[DFT-PBE] W3Ta(110) (Fm-3m), 9.0 Å thick (remark: doubtful: it includes the strain energy of another functional's geometry): surface energy = 3.16 J/m²
[revPBE] SnGeTe2 (Cm), (010) surface, 10.7 Å film: ionization potential = 4.61 eV
[PET-OMAD-S (machine-learned potential)] Au3CuSn4 (C2/m): lowest optical phonon at the zone centre (negative if imaginary) = 39.23 cm⁻¹
[PBE+D3(BJ)] ordered W0.75Mo0.25Se2 (Pmm2), point defect V_W (q = 0) (site 1 of 3), 24 atoms per supercell: mean outward shift of the defect site's first shell of neighbours = -0.036 Å, largest shift of a host atom = 0.054 Å
[DFT (r2SCAN)] Mo3SeS2Te3, atomically thin sheet (remark: doubtful: it includes the strain energy of another functional's geometry): energy of formation = -0.56 eV per atom
[RPBE] zirconium monosulfide(110) (P4/nmm), 7.7 Å thick (remark: doubtful: it includes the strain energy of another functional's geometry): surface energy = 0.51 J/m²
[DFT-PBE] rutile TiO2 (P42/mnm), (100) surface, 11.5 Å film: ionization potential = 7.62 eV [measured: TiO2 (P42/mnm): ionisation energy 7.67 eV (single crystal, (110) face, UPS work function plus XPS valence-band edge)]
[WC] Mo5W (P4/mmm): density of states within about 0.4 eV of the Fermi level = 0.603 states/eV per atom
[r2SCAN+D3(BJ)] CuPt-ordered InAs0.5Sb0.5(11-20), 8.9 Å thick: electron affinity = 3.95 eV
[SevenNet-0 (machine-learned potential)] BiOBr (Pnma): volume = 22.9 Å³ per atom [measured: BiOBr (P4/nmm): volume 20.64 Å³/atom (diffraction)]
[revPBE] Au2K10As3P (P3m1): energy of formation = -0.43 eV per atom
[DFT-PBEsol] ilmenite-type zinc metatitanate(0001) (R-3), 9.2 Å thick: mean distance to the nearest neighbour = 1.890 Å, distance between the film's outermost nuclei = 7.215 Å, shortest distance between two atoms = 1.855 Å
[rev-vdW-DF2] LaAsI6 (R3): calculated band gap = 2.42 eV
[hybrid DFT (HSE06)] SiGe3 (P-4m2): calculated band gap = 0.90 eV
[DFT (r2SCAN)] cristobalite-type boron phosphate (I-4), point defect B_P (q = 0), 30 atoms per supercell: mean outward shift of the defect site's first shell of neighbours = -0.095 Å, largest shift of a host atom = 0.208 Å
[DFT-PBEsol] GaInNAs(11-20) (P3m1), 7.5 Å thick: surface energy = 0.54 J/m²